Simulation summary

1. Y2InN3 (space group P4/mmm): HSEsol computed energy gap 1.1 eV
2. Ti2NbVSi8 (space group Pmm2): MACE-MPA-0 (machine-learned potential) isotropic shear modulus μ (Hill approximation) 94.15 GPa, VRH-averaged elastic modulus E 230.1 GPa, Hill-averaged Poisson ratio 0.222
3. ZrTiSi2 (space group Pmn21), (100) surface, 3.7 Å film: DFT-PBEsol electronic density of states near the Fermi level (within about 0.2 eV) 0.747 states/eV per atom
4. zinc-blende GaP (space group F-43m), (110) surface, 3.9 Å film: DFT-PBE (remark: doubtful: it includes the strain energy of another functional's geometry) E_surf 0.6 J/m² [measured: surface energy = 0.94 J/m² ((110) face, fracture energy, fracture experiments)]
5. AgCs5Se2S (space group Cm): DFT-PBE mean atomic volume 46 Å³ per atom
6. Ga2AgLiTe4 (space group I-4): DFT-r2SCAN cell parameter a 6.364 Å, c-axis length 11.97 Å
7. tungstenite (tungsten disulfide) (space group P63/mmc), P dopant on a S site, +2% (0001) epitaxial strain, dopant fraction 1/16: PBE+D3(BJ) energy of substitution 1.7 eV
8. TiSnBa2O6 (space group P4/mmm): rigid-ion Morse (force field) mean atomic volume 13 Å³ per atom
9. orthorhombic nickel germanide (space group Pnma), (001) facet, thickness t = 5.7 Å: DFT-PBEsol mean distance to the closest neighbouring atom 2.318 Å, vertical distance between the film's topmost and bottommost nuclei 4.450 Å, shortest nearest-neighbor distance 2.306 Å
10. GaB2As3 (space group Imm2), (100) surface, 7.2 Å film: DFT-r2SCAN ionisation energy 5.3 eV
11. Ni (space group Fm-3m): LAK electronic density of states near the Fermi level (within about 0.4 eV) 1.088 states/eV per atom, spin polarization near the Fermi level -77.33 %, largest atomic spin magnetic moment 0.841 Bohr magnetons [measured: ordered moment = 0.62 μB (for Ni, neutron scattering)]
12. ordered AsSbSe1.5Te1.5 (space group Cm), ultrathin sheet, 2 ML: DFT (LDA) (remark: doubtful) ionisation energy 4.6 eV
13. wurtzite magnesium telluride (space group P63mc), (10-10) facet, thickness t = 15.8 Å: DFT-PBE computed direct gap Eg,dir 2.438 eV [measured: bulk MgTe (β, wurtzite, P63mc): band gap = 3.49 eV (direct)]
14. PtLaGe (space group I41md), (110) facet, thickness t = 7.5 Å: DFT-PBEsol mean distance to the closest neighbouring atom 2.643 Å, vertical distance between the film's topmost and bottommost nuclei 5.989 Å, shortest nearest-neighbor distance 2.417 Å
15. Nb5TaP6 (space group Imm2): PET-MAD-S 1.6 (machine-learned potential) enthalpy of formation -1.1 eV per atom
16. PtTe2 (space group P-3m1), (11-20) surface, 4.1 Å film: DFT (LDA) E_surf 0.8 J/m²